Simulation summary

When GdNi2Ga (Pnma) is calculated with DFT-r2SCAN, the volume is 16.1 Å3/atom.
We ran DFT-r2SCAN on ZrTaN (P4/nmm) and found that its volume is 14.5 Å3/atom.
When GdB2O4(OH) (P2_1/c) is calculated with DFT-r2SCAN, the volume is 12.0 Å3/atom.
When Na4Ge2Te5 (P-1) is calculated with r2SCAN+rVV10, the volume is 30.5 Å3/atom. Experimentally, Na4Ge2Te5 (P-1) has a volume of 31.18 Å³/atom (diffraction).
When Ti3CrCo2 (P-3m1) (no spin) is calculated with r2SCAN+rVV10, the volume is 12.9 Å3/atom.
We ran DFT-PBEsol on YAl (Pm-3m) and found that its volume is 22.6 Å3/atom.
When AgZnInTe3 (Cm) is calculated with DFT-HSE06, the volume is 32.4 Å3/atom.
We ran r2SCAN+rVV10 on MgZn4S5 (P3m1) and found that its volume is 20.0 Å3/atom.
We ran DFT-r2SCAN on arsenopyrite-type RuSbTe and found that its volume is 22.4 Å3/atom.
We ran DFT-r2SCAN on Mg2SeS (R-3m) and found that its volume is 18.9 Å3/atom.
We ran r2SCAN+U on Cu2MgV2O8 (P-1) and found that its volume is 12.0 Å3/atom. As measured, Cu2MgV2O8 (P21/c) has a volume of 11.92 Å³/atom (diffraction).
When SiPN3 (P21) is calculated with DFT-r2SCAN, the volume is 11.2 Å3/atom.
We ran DFT-r2SCAN on SrSc2S4 (Pnma) and found that its volume is 21.7 Å3/atom. Experimentally, it has a volume of 21.44 Å³/atom (diffraction).
We ran DFT-r2SCAN on TaMoN2 (Pmmn) and found that its volume is 10.3 Å3/atom.
When HoNi2Al5 (Immm) is calculated with DFT-r2SCAN, the volume is 16.0 Å3/atom.
When Cu20CrO12(AsO4)7 (P1) is calculated with r2SCAN+U, the volume is 11.5 Å3/atom.
We ran DFT-r2SCAN on ScZrAs2 (I4_1/amd) and found that its volume is 20.3 Å3/atom.
When Cd2Sn2Sb3P (C2) is calculated with DFT-HSE06, the volume is 32.2 Å3/atom.
When nickel metavanadate (NiV2O6) (C2/m) is calculated with r2SCAN+U, the volume is 11.0 Å3/atom. Experiment gives NiV2O6 (P-1) a volume of 10.88 Å³/atom (diffraction).
When LaCoN3 (C2/m) is calculated with DFT-r2SCAN, the volume is 15.7 Å3/atom.
We ran r2SCAN+rVV10 on NaAlSe2 (I4/mcm) and found that its volume is 22.6 Å3/atom. Measurements on NaAlSe2 (C2/c) find a volume of 24.88 Å³/atom (diffraction).
When Mo3NiB3 (Cmcm) is calculated with DFT-r2SCAN, the volume is 10.2 Å3/atom.
When Ga2GeS4 (C2/m) is calculated with DFT-r2SCAN, the volume is 19.9 Å3/atom.
We ran r2SCAN+rVV10 on Si3Te2S (P-3m1) and found that its volume is 21.6 Å3/atom.
We ran DFT-PBEsol on Cu2Pd3Se4 (P2_1/c) and found that its volume is 16.9 Å3/atom.
We ran DFT-r2SCAN on Hf2NbPb (P4_2/mmc) and found that its volume is 21.1 Å3/atom.
When La2NiRh (Amm2) is calculated with DFT-r2SCAN, the volume is 23.3 Å3/atom.
We ran DFT-r2SCAN on NbCrSi (P-62m) and found that its volume is 14.7 Å3/atom.
When zinc hypophosphite (Zn(H2PO2)2) (Pmma) is calculated with r2SCAN+rVV10, the volume is 11.2 Å3/atom.
We ran r2SCAN+rVV10 on CuC6N5H4 (P-1) and found that its volume is 10.0 Å3/atom. In the lab, it shows a volume of 10.60 Å³/atom (293 K, diffraction).
We ran DFT-r2SCAN on Fe14GaAl (Cmmm) and found that its volume is 11.9 Å3/atom.
When plutonium monosilicide (PuSi) (Pnma) is calculated with DFT-r2SCAN, the volume is 22.4 Å3/atom. Experiment gives PuSi (Pnma) a volume of 21.85 Å³/atom (diffraction).